Computed values

[DFT-r2SCAN] triclinic BaSrB2O5 (#1) (remark: without LO-TO splitting): highest zone-center phonon frequency = 1367 cm-1
[PET-MAD-S 1.6 (machine-learned potential)] cubic ZnSc2O4 (#227) (remark: without LO-TO splitting): highest zone-center phonon frequency = 628 cm-1
[DFT-r2SCAN] cubic GeSe2 (#205), fixed PbSe2 cell (remark: without LO-TO splitting): highest zone-center phonon frequency = 249 cm-1
[DFT-PBEsol] tetragonal BaMg2As2 (#139) (remark: without LO-TO splitting): highest zone-center phonon frequency = 304 cm-1
[DFT-HSE06] γ-MoC, +3% biaxial strain parallel to (10-10), zero out-of-plane strain (remark: without LO-TO splitting): highest zone-center phonon frequency = 570 cm-1
[DFT-PBEsol] tetragonal CdCuOS (#129), -0.75% biaxial strain parallel to (100) (remark: without LO-TO splitting): highest zone-center phonon frequency = 584 cm-1
[DFT-PBEsol] C38-type MnAlGe (remark: without LO-TO splitting): highest zone-center phonon frequency = 337 cm-1
[DFT-PBEsol] Heusler TaCo2Ga, -3.6% biaxial strain parallel to (001) (remark: without LO-TO splitting): highest zone-center phonon frequency = 224 cm-1
[PET-OMat-S (machine-learned potential)] rhombohedral CaLa2Ru (#166) (remark: without LO-TO splitting): highest zone-center phonon frequency = 132 cm-1
[r2SCAN+D3(BJ)] BiIn2SbTe6 (Pm), +3% biaxial strain in the (001) plane (remark: without LO-TO splitting): highest zone-center phonon frequency = 152 cm-1
[DFT-r2SCAN] Al7P2As3Sb2 (R3m), +3% biaxial strain in the (10-10) plane (remark: without LO-TO splitting): highest zone-center phonon frequency = 424 cm-1
[DFT-PBEsol] hexagonal RbSrCO3F (#187) (remark: without LO-TO splitting): highest zone-center phonon frequency = 1438 cm-1
[DFT-PBEsol] rhombohedral Ga5N2P2Sb (#160) (remark: without LO-TO splitting): highest zone-center phonon frequency = 612 cm-1
[DFT-HSE06] NiAs-type ScTe (remark: without LO-TO splitting): highest zone-center phonon frequency = 216 cm-1
[PET-OMAD-S (machine-learned potential)] orthorhombic Zr2VB4 (#71), -2.4% biaxial strain parallel to (001) (remark: without LO-TO splitting): highest zone-center phonon frequency = 895 cm-1
[vdW-DF3-opt2] triclinic AsSBr (#2) (remark: without LO-TO splitting): highest zone-center phonon frequency = 323 cm-1
[DFT-HSE06] WC-type ZrTe, under uniaxial strain of +1.5% in the [11-20] direction (remark: without LO-TO splitting): highest zone-center phonon frequency = 212 cm-1
[DFT-r2SCAN] monoclinic Mg6SSe2Te3 (#6), +2.4% biaxial strain parallel to (100) (remark: without LO-TO splitting): highest zone-center phonon frequency = 317 cm-1
[DFT-PBEsol] CdZnSeTe (I212121), at 8 GPa (remark: without LO-TO splitting): highest zone-center phonon frequency = 255 cm-1
[DFT-PBEsol] orthorhombic Ta3Mo (#71), fixed Zr3Mo cell (remark: without LO-TO splitting): highest zone-center phonon frequency = 156 cm-1
[DFT-HSE06] cubic TaIrCo4 (#216) (remark: doubtful: the run may have ended in a false, metastable or unconverged electronic or spin state; without LO-TO splitting): highest zone-center phonon frequency = 325 cm-1
[CHGNet 0.3.0 (machine-learned potential)] tetragonal BaNi2P2 (#139) (remark: without LO-TO splitting): highest zone-center phonon frequency = 267 cm-1
[DFT-r2SCAN] CaF2 (Fm-3m), -2.25% uniaxial strain along [111] (remark: without LO-TO splitting): highest zone-center phonon frequency = 339 cm-1; vs experiment: unstrained CaF2 (fluorite, Fm-3m): highest zone-centre phonon = 320 cm⁻¹ (Raman spectroscopy)
[PET-MAD-S 1.6 (machine-learned potential)] orthorhombic TiMoCSi (#25) (remark: without LO-TO splitting): highest zone-center phonon frequency = 747 cm-1